Simulation summary

| Compound | Symmetry | Case | Functional | Result | lab value |
|---|---|---|---|---|---|
| NiSi₂ (nickel disilicide) | Fm-3m | - | r2SCAN+rVV10 | atomic volume 12.9 A^3/atom | volume = 13.17 Å³/atom (diffraction) |
| BaPt₂As | I-42d | -3% [110] uniaxial strain | HISS | atomic volume 27.4 A^3/atom | - |
| SrPtPdGa₂ | I-4m2 | - | LDA | atomic volume 18.7 A^3/atom | - |
| AlNbO₄ (aluminum orthoniobate) | I4₁md | - | HSE06 | formation energy from the elements -2.87 eV per atom | - |